zinc-blende AlAs, +1% biaxial strain in the (001) plane | CHGNet 0.3.0 (machine-learned potential) | lowest Γ-point phonon frequency excluding acoustic modes (imaginary reported as negative) 100.9 cm⁻¹
ZnMg₂O₃ (P3m1) | DFT-LDA | atomic volume 11 Å³/atom
SnPtMgLi (F4̄3m) | r²SCAN | bulk modulus B_0 96 GPa
rutile TiO₂ | r²SCAN | reciprocal of the direction-averaged inverse hole effective mass 2.591 mₑ; vs lab value: TiO2 (anatase, I41/amd): hole mass = 0.8 m_e (298 K)
GeSiN₂O (Cc), -3% biaxial strain in the (001) plane | GGA-PBE | computed lowest direct bandgap 4.077 eV
CsGeI₃ (R3m), -1% biaxial strain in the (11-20) plane | GGA-PBEsol (remark: doubtful) | orientationally averaged electronic relative permittivity ε_r,∞ 8.395 | n_avg (long-wavelength limit, mean over directions) 2.897
ordered Sn₀.₅Si₂.₅Ge₂C (Pm), -1.5% biaxial strain in the (001) plane, other dimensions held | GGA-PBEsol (remark: doubtful) | electronic DOS in a window of about ±0.4 eV centered on the Fermi energy 0.206 states/eV per atom | strain-induced change in total energy 5.641 meV per atom
NiAsSe₃ (C2/m), -2.4% biaxial strain in the (001) plane | rev-vdW-DF2 | lattice parameter a 6.408 angstrom | cell length b 10.80 angstrom | c lattice constant 6.362 angstrom | crystal density 5.919 g/cm³ | mean NN distance 2.434 angstrom | shortest center-to-vertex distance in the As coordination polyhedron 2.546 angstrom
ordered Ge₀.₂₅Si₀.₇₅O₂ (Immm), -1.5% biaxial strain in the (001) plane | GGA-PBEsol | atomic volume 8 Å³/atom
TiMnO₂Br₂, 2D sheet | HSEsol | magnetic moment 0.8 Bohr magnetons per atom
ScCl3, sheet | HSE | ionisation energy 9.1 eV
InAuSe₂ (P4̄m2) | GGA-PBEsol (remark: without LO-TO splitting) | highest phonon wavenumber at q = 0 (without LO–TO splitting) 191 cm⁻¹
WNBr, sheet | GGA-PBE | lattice parameter a 3.203 angstrom | mean NN distance 2.257 angstrom | vertical height h between the lowest and highest atoms 2.823 angstrom
RuAsSb (Pmn2₁) | GGA-PBEsol | VRH shear modulus G 95.81 GPa | Young's modulus (Voigt–Reuss–Hill average) 236.4 GPa | ν_VRH 0.234 | isotropic aggregate V_P 5.603 km s⁻¹ | polycrystalline shear wave velocity 3.302 km s⁻¹ | Debye characteristic temperature from elastic data 410.0 K
CuNi₂Mn (Cmmm), +1% uniaxial strain along [100] | DFT-LDA | atomic volume 11 Å³/atom
SbVAs₂F₂ (P6̄m2), -4.5% biaxial strain in the (0001) plane, other dimensions held | PBE+D3(BJ) | mean NN distance 2.501 angstrom | shortest center-to-vertex distance in the F coordination polyhedron 2.411 angstrom | d_max from F to its first coordination shell 2.411 angstrom
Mg3ZnO4 (P4/mmm) | revPBE (remark: doubtful: it includes the strain energy of another functional's geometry) | formation energy from the elements -2.2 eV per atom
CaSrPt2O6 (P-6m2) | HSE06@PBE | computed bandgap energy 3.2 eV
InGaS2 (Pmn21) | RPBE+D3 | formation energy from the elements -0.6 eV per atom
Mn3SnC (Pm-3m), +2.4% biaxial strain in the (111) plane | GGA-PBEsol | electronic DOS in a window of about ±0.2 eV centered on the Fermi energy 0.811 states/eV per atom | spin polarization near the Fermi level -35.47 % | largest on-site spin moment 1.113 μB | mean in-plane stress (negative in compression) 8.883 GPa; vs lab value: unstrained Mn3SnC (cubic antiperovskite, Pm-3m): ordered moment = 2.4 μB (powder, for Mn, neutron diffraction)
Ag6InSn (P4/mmm) | LAK (remark: doubtful) | electronic DOS in a window of about ±0.2 eV centered on the Fermi energy 0.344 states/eV per atom
ordered Sn₀.₁₂₅Si₀.₈₇₅C (P3m1), -2% uniaxial strain along [0001] | HSE06@PBE | computed lowest direct bandgap 3.710 eV
ordered K₀.₅Na₀.₅I (R3̄m), +3% biaxial strain in the (0001) plane, other dimensions held | RPBE | computed bandgap energy 3.6 eV
ordered W₀.₅Mo₀.₅S₂, 2D sheet, +0.5% biaxial strain in its plane | PBE0@PBE | computed bandgap energy 2.8 eV